Computed values

When BaMg11Pd [C2/m] is calculated with r2SCAN, the bulk modulus K is 39 GPa. We ran r2SCAN+rVV10 on Cs3TlTh2Te6 [C2/m] and found that its electron effective mass along the b axis is 0.40 m_0, its electron effective mass along c is 0.72 m_0 and its electron effective mass perpendicular to the bc plane is 32 m_0. When cubic sodium tetrathiophosphate is calculated with r2SCAN, the ΔH_f is -1.05 eV/atom. When C8H4B2S6 [P21/c] is calculated with r2SCAN+rVV10, the ΔH_f is 0.04 eV/atom. When Ca2NiMnO6 [P312] is calculated with r2SCAN+U, the opposite-spin valence band edge below the VBM is 0.12 eV and the width of the fully spin-polarized energy window above the CBM is 0.06 eV. We ran r2SCAN+U on V3O4F2 [P-1] and found that its calculated min. direct gap is 0.60 eV. We ran r2SCAN+rVV10 on AlSnBrCl4 [C2/m] and found that its b-axis hole mass m_h,b is 0.74 m_0, its hole mass 9° off the c-axis is 1.5 m_0 and its m* of holes at 9° from the normal to (100) is 3.6 m_0. In experiments on CaTe3O8 (C2/c), the refractive index is 2.095 (carlfriesite, single crystal, at 589 nm) and the size of the birefringence is 0.208 (at 589 nm, difference of the sodium-light indices of Williams and Gaines). We ran r2SCAN shifted to the HSE06 gap on carlfriesite (CaTe3O8) and found that its long-wavelength refractive index is 2.10, its high-frequency relative permittivity is 4.42, its refractive index at 589 nm is 2.17, its optical birefringence (λ → ∞) is 0.159, its birefringence at 589 nm is 0.184 and its Abbe number is 22. We ran r2SCAN+rVV10 on Fr3BiO4 [P-1] and found that its zz component of the Bi electric-field-gradient tensor in its principal axis system is -14.2 ×10²¹ V/m², its asymmetry parameter of the electric field gradient at Bi is 0.85, its unsigned quadrupole coupling constant (QCC) of Bi is 145 MHz and its highest ν_NQR(Bi) is 22.6 MHz. We ran r2SCAN on Ca4ScPd5 [P4/mmm] and found that its reflectivity for light of wavelength 450 nm is 44 %, its reflectivity for light of wavelength 550 nm is 62 %, its reflectivity for light of wavelength 633 nm is 72 % and its reflectivity for light of wavelength 650 nm is 72 %. When CuTiS3 [Pnma] is calculated with r2SCAN, the DOS at E_F is 0.54 per eV per atom. When Sc2TiNi3 [Immm] is calculated with r2SCAN, the bulk modulus K is 123 GPa. When Ca2Pd4AgSb3 [P-4m2] is calculated with r2SCAN, the volume-normalised absorption cross-section of a small spherical particle in water over 400–700 nm is 27 μm²/μm³ and the volume-normalised absorption cross-section of a small spherical particle in water over 700–1350 nm is 8.4 μm²/μm³. When Sr3Cd8Ge4 [I4/mmm] is calculated with r2SCAN, the reflectivity for light of wavelength 450 nm is 56 %, the reflectivity for light of wavelength 550 nm is 50 %, the reflectivity for light of wavelength 633 nm is 47 % and the reflectivity for light of wavelength 650 nm is 47 %. When V2IrPd [P4/mmm] is calculated with r2SCAN, the width of the photon-energy range with hyperbolic dispersion is 0.00 eV and the mean ε2 over 800–2500 nm (interband only, no Drude term) is 49. When CaRh2Zn3 [P6/mmm] is calculated with r2SCAN, the unscreened plasma energy of the conduction electrons is 3.32 eV, the minimum principal-axis bare plasma energy ħω_p,min is 2.74 eV, the lowest plasmon energy ħω_pl is 6.31 eV, the Q_LSP (−ε′/ε″) at 633 nm is 0.23, the solar-weighted absorptance of an optically thick sample is 44 % and the luminous transmittance of a 10 nm thick film is 34 %.